PET-OMat-S (machine-learned potential) gives chalcopyrite CdSiAs2 (I-42d) a ΔH$_f$ of -0.1 eV/atom. As measured, it has a formation enthalpy of -74.5 kJ/mol, or -0.193 eV/atom.

CHGNet 0.3.0+D3(BJ) (machine-learned potential) predicts that ordered Hf$_{0.2}$Zr$_{0.8}$S$_{0.6}$Se$_{1.4}$ (P3m1) has a V/N of 24 Å³/atom.

SCAN predicts that ordered Mo$_{0.25}$W$_{0.75}$O$_3$ (Pm) (+1.6% equibiaxial strain in (001), other strain components zero) has a theoretical lowest direct bandgap of 1.467 eV.

GGA-PBEsol gives Mg5CdS2Se4 (P1) a polycrystalline transverse sound velocity of 2.175 km/s and a Debye temperature (elastic) of 248.5 K.

HISS gives SnTaAsO$_6$ (P312) a theoretical lowest direct bandgap of 3.512 eV and an orientationally averaged effective hole mass (harmonic average) of 1.665 m_e.

HSE predicts that Na$_2$BaO$_2$ (sodium barium oxide) (P$\bar{3}$m1) has a theoretical lowest direct bandgap of 4.377 eV.

GW (G0W0 from r2SCAN) predicts that ordered Ga$_{0.25}$Al$_{0.75}$N (P$\bar{4}$m2) (ε$_{biax}$ = +2% in the (100) plane) has a theoretical lowest direct bandgap of 4.684 eV. Measurements on Ga0.25Al0.75N (alloy, wurtzite, P63mc) find a band gap of 5.25 eV (film, 300 K, deep-UV photoluminescence).

r²SCAN predicts that Pb3ZnSTe3 (R3m) (on the lattice of Pb3CdSTe3) (remark: doubtful: the cells may differ in a second way, such as a distortion that only some of them made, so their differences needn't come from the stated change; without LO-TO splitting) has a highest Γ-point phonon frequency of 192 cm-1.

Stillinger-Weber (force field) gives CdZn2SeTe2 (P2) (+2.4% uniaxial strain along [010], other dimensions held) (remark: doubtful: it relaxed to a cell whose proportions differ from the given one's by over 8%; without LO-TO splitting) a highest Γ-point phonon frequency of 262 cm-1.

r²SCAN predicts that ordered Ga$_{0.5}$Al$_{0.5}$N (P4/nmm) (ε$_{biax}$ = +1.6% in the (001) plane) has a V/N of 9 Å³/atom.

HSE gives Ga2SbTe2Se2 (Cm) a V/N of 30 Å³/atom.

r²SCAN gives the Nb-V-Au compound Nb$_3$VAu$_3$ (P$\bar{6}$m2) (remark: not the ground state; doubtful: two programs disagree under PBEsol) an excess enthalpy over a mechanical mixture of P6/mmm Nb$_4$Au$_3$ and P6/mmm V$_4$Au$_3$ of 3.175 meV per atom.

GFN1-xTB (tight binding) gives Nb (Im-3m) (-0.75% uniaxial strain along [001]) a V/N of 19 Å³/atom. As measured, unstrained Nb (Im-3m) has a volume of 18.07 Å³/atom (diffraction).

GGA-PBEsol gives LaSn2Ge2 (P-3m1) a resistivity ρ at 300 K of 53 μΩ-cm.

r2SCAN+rVV10 gives ordered CdGeAs$_{0.5}$P$_{1.5}$ (C2) (-2% [100] uniaxial strain) a strain energy E$_s$ of 2.183 meV per atom and a uniaxial stress σ (positive in tension) of -1.499 GPa.

HSE gives Sc$_3$As$_2$Bi (P$\bar{3}$m1) (remark: without LO-TO splitting) a highest Γ-point phonon frequency of 277 cm-1.

PBEsol+D3(BJ)+SOC predicts that ordered CsLi$_2$As$_{0.5}$Sb$_{0.5}$ (Pmm2) has a V/N of 26 Å³/atom.

SCAN+rVV10 predicts that PtSnTe$_3$S (P3m1) (-0.5% [11$\bar{2}$0] uniaxial strain) has a V/N of 25 Å³/atom.

HSE06+BSE gives Ca2SnO4 (Pbam) (-1.5% biaxial strain in the (001) plane) a n$_{BSE}$(589 nm) of 2.034.

r2SCAN+rVV10 gives yttrium oxide (C2/m) a theoretical band gap of 4.7 eV. In experiments on Y2O3 (Ia-3), the band gap is 5.6 eV (approximate value).

PBE0 predicts that In$_5$GaSb$_6$ (indium gallium antimonide) (C222) has a theoretical lowest direct bandgap of 0.800 eV.

r²SCAN gives sodium thioarsenate (I$\bar{4}$3m) a V/N of 22 Å³/atom.

MS-PBEl gives FeSnF$_6$ (iron tin fluoride) (R$\bar{3}$) (remark: doubtful: it includes the strain energy of another functional's geometry) a ΔH$_f$ of -2.2 eV/atom.

r²SCAN predicts that Zn2As2O7 (C2/c) (remark: without LO-TO splitting) has a highest Γ-point phonon frequency of 954 cm-1.